DFT results

Cl6Cs2GaLi (Fm-3m, #225) | GGA-PBE | calculated lowest direct band-gap energy E_dir: 2.307 eV
IPPbSr (Pmm2, #25) | vdW-DF-cx (remark: doubtful: the gap is so narrow that the bands may be crossed or inverted) | calculated energy band gap: 0.1 eV
SnGe3Se2Te2 (Pm), -1% biaxial strain in the (001) plane | rev-vdW-DF2 | cell length a: 4.435 Å | b-axis lattice constant: 4.087 Å | unit-cell parameter c: 11.72 Å | theoretical density: 5.859 g cm⁻³ | mean nearest-neighbor separation: 2.708 Å | minimum first-shell coordination distance d_min of Sn: 2.772 Å
MoSe4Sn, two-dimensional (2D) nanosheet, on the lattice of VSnSe4 | GGA-PBEsol | density of states within about 0.2 eV of the Fermi energy: 0.656 states/eV per atom
boron phosphide (BP) (P63/mmc, #194) | rev-vdW-DF2 | V/N: 16 Å³ per atom [measured: BP (F-43m): volume = 11.68 Å³/atom (diffraction)]
Sr2HfGeO6 (Fm-3m) | MACE-MPA-0 (machine-learned potential) | incompressibility: 165 GPa
Ge2Si (Imma, #74), +2.25% shear strain between [001] and [100] | DFT-LDA (remark: doubtful: the gap is so narrow that the bands may be inverted) | average electron effective mass: 0.12 m0
Li2MgO6Si2 (R-3, #148) | MACE-MPA-0 (machine-learned potential) | lowest Γ-point phonon frequency excluding acoustic modes (imaginary reported as negative): 85.91 cm⁻¹
BeCd2SSe2 (I-4m2, #119) | SevenNet-l3i5 (machine-learned potential) | lowest Γ-point phonon frequency excluding acoustic modes (imaginary reported as negative): 43.83 cm⁻¹
rubidium antimonide (Rb3Sb) (Fm-3m, #225), at 2 GPa | r²SCAN | lowest Γ-point phonon frequency excluding acoustic modes (imaginary reported as negative): 59.17 cm⁻¹
NbTi3O8 (C222) | GGA-PBE (remark: doubtful) | density of states within about 0.4 eV of the Fermi energy: 0.335 states/eV per atom
As3Ca2GdPt3 (I41md, #109) | PBE+U | maximum site-projected spin moment: 6.900 μ_B